{"formula": "tetragonal BeCu₂GeS₄", "sg": "I4̄, No. 82", "case": "-1.5% biaxial strain in the (001) plane", "xc": "PBEsol", "theoretical bandgap energy [eV]": 0.98}
{"formula": "rhombohedral GdRh₅Ga intermetallic", "sg": "R3̄, No. 148", "xc": "PBE+U", "theoretical band gap on the k-point mesh, which may exceed the true gap (0 if below 0.1 eV) [eV]": 0.00}
{"formula": "rhombohedral lanthanum iron cobalt oxide (La₂FeCoO₆)", "sg": "R3̄, No. 148", "xc": "PBEsol", "highest spin moment of any atom [μB]": 3.533, "50th-percentile optical transition energy [eV]": 1.180}
{"formula": "orthorhombic FePt₆Pd intermetallic", "sg": "Pmm2, No. 25", "case": "on the lattice of FeCo6Pd", "xc": "PBEsol", "net magnetic moment μ [Bohr magnetons per atom]": 0.47}
{"formula": "monoclinic ZrHf₃Si₃Ge", "sg": "Pm, No. 6", "xc": "r2SCAN", "mean density of states in a window of roughly ±0.2 eV centred on EF [states/eV per atom]": 0.257}
{"formula": "trigonal cesium indium bismuth hydride (CsInBiH)", "sg": "P3m1, No. 156", "case": "-1% biaxial strain in the (0001) plane", "xc": "HSE06", "out-of-plane strain normal to (0001) [%]": 0.776}
{"formula": "orthorhombic tantalum vanadium silicide (TaV₂Si₆)", "sg": "C222, No. 21", "case": "at 7.5 GPa", "xc": "PBEsol", "average volume per atom [A^3/atom]": 12.7}
{"formula": "monoclinic BaTeP₂O₈", "sg": "C2/m, No. 12", "xc": "MS0", "harmonic average of the effective mass of holes over crystal directions [m_0]": 3.250}
{"formula": "tetragonal Ti₂AuNiCu₂In₂", "sg": "P4̄m2, No. 115", "xc": "BLYP", "theoretical bandgap energy [eV]": 0.00}
{"formula": "Co3Pd2", "sg": "P4/mmm", "xc": "PBEsol", "bulk modulus B0 [GPa]": 218}
{"formula": "tetragonal barium yttrium oxide (Ba₂Y₂O₅)", "sg": "P4/mmm, No. 123", "xc": "DSH", "theoretical min. direct gap [eV]": 4.739}
{"formula": "hexagonal sodium zinc phosphide (NaZnP)", "sg": "P6̄m2, No. 187", "xc": "HSE06", "bulk modulus B0 [GPa]": 44}
{"formula": "MgIn2SnN4", "sg": "Pmm2", "xc": "r2SCAN", "average volume per atom [A^3/atom]": 14.1}
{"formula": "trigonal InGa₇Te₃Se₅", "sg": "P3m1, No. 156", "case": "+3% biaxial strain in the (0001) plane", "xc": "HSE06+D3", "out-of-plane strain normal to (0001) [%]": -1.742}
{"formula": "monoclinic cesium barium cadmium telluride (Cs₂BaCd₂Te₄)", "sg": "C2/m, No. 12", "xc": "PBEsol", "electron effective mass [m_0]": 0.21}
{"formula": "tetragonal rhodium germanide (Rh₈Ge)", "sg": "I4/mmm, No. 139", "xc": "r2SCAN", "mean density of states in a window of roughly ±0.2 eV centred on EF [states/eV per atom]": 1.437}
{"formula": "monoclinic C₃H₉ClSi", "sg": "P2₁/m, No. 11", "case": "+1.8% shear strain between [001] and [010]", "xc": "LDA", "remark": "doubtful", "harmonic average of the effective mass of holes over crystal directions [m_0]": 2.041}
{"formula": "Cu2Ag", "sg": "P63/mmc", "xc": "PET-OMat-S (machine-learned potential)", "average volume per atom [A^3/atom]": 14.1}
{"formula": "monoclinic C₈H₂₀AsLiO₄", "sg": "C2/c, No. 15", "case": "at 3 GPa", "xc": "mTASK", "highest spin moment of any atom [μB]": 0.833}
{"formula": "trigonal cadmium mercury zinc selenide (Cd₄HgZnSe₆)", "sg": "P3m1, No. 156", "xc": "Stillinger-Weber (force field)", "average volume per atom [A^3/atom]": 26.8}
{"formula": "monoclinic HfZrTiVS₈", "sg": "P2/m, No. 10", "xc": "r²SCAN+rVV10", "mean density of states in a window of roughly ±0.4 eV centred on EF [states/eV per atom]": 0.241, "spin polarization P close to the Fermi level [%]": 71.39, "highest spin moment of any atom [μB]": 1.261}
{"formula": "orthorhombic potassium rubidium manganese fluoride (KRbMnF₅)", "sg": "Pmmm, No. 47", "xc": "HSE06", "average volume per atom [A^3/atom]": 18.7}
{"formula": "monoclinic Ag₂GeS₃", "sg": "Cc, No. 9", "case": "+3% biaxial strain in the (001) plane", "xc": "PBEsol", "theoretical min. direct gap [eV]": 0.279, "observed": "unstrained Ag2GeS3 (Cmc21): smallest direct gap = 2.13 eV (powder, UV-vis diffuse reflectance)"}
{"formula": "C6H5FN2", "sg": "P-1", "xc": "HSE06+D3", "average volume per atom [A^3/atom]": 10.4}
{"formula": "cubic LiMgPtBi intermetallic", "sg": "F4̄3m, No. 216", "xc": "BLYP", "ΔEf [eV/atom]": -0.49}
{"formula": "tetragonal Mg₂SnSiAs₄", "sg": "I4̄, No. 82", "case": "-2% biaxial strain in the (100) plane", "xc": "PBEsol", "harmonic average of the effective mass of holes over crystal directions [m_0]": 0.265, "50th-percentile optical transition energy [eV]": 3.607, "E_strained − E_unstrained [meV/atom]": 4.820, "⟨σ∥⟩ (tension positive) [GPa]": -1.538}
{"formula": "tetragonal MgPtGa intermetallic", "sg": "I4mm, No. 107", "xc": "WC", "remark": "doubtful: it includes the strain energy of another functional's geometry", "ΔEf [eV/atom]": -0.64}
{"formula": "orthorhombic zirconium nickel silicide (ZrNiSi₃)", "sg": "Cmmm, No. 65", "xc": "r²SCAN+rVV10", "mean density of states in a window of roughly ±0.2 eV centred on EF [states/eV per atom]": 0.187}
{"formula": "monoclinic magnesium zinc mercury selenide (Mg₂ZnHgSe₄)", "sg": "Cm, No. 8", "case": "+1% uniaxial strain along [100]", "xc": "r2SCAN", "theoretical bandgap energy [eV]": 1.47}
{"formula": "orthorhombic zirconium chromium arsenide (ZrCrAs)", "sg": "Pnma, No. 62", "xc": "MACE-MPA-0 (machine-learned potential)", "average volume per atom [A^3/atom]": 16.2}
{"formula": "monoclinic AuSb₃O₆", "sg": "P2/m, No. 10", "case": "at 10 GPa", "xc": "r2SCAN", "electron effective mass [m_0]": 1.09}
{"formula": "tetragonal sodium praseodymium ruthenium hydride (NaPrRuH₆)", "sg": "P4/nmm, No. 129", "xc": "PBEsol", "average volume per atom [A^3/atom]": 10.6}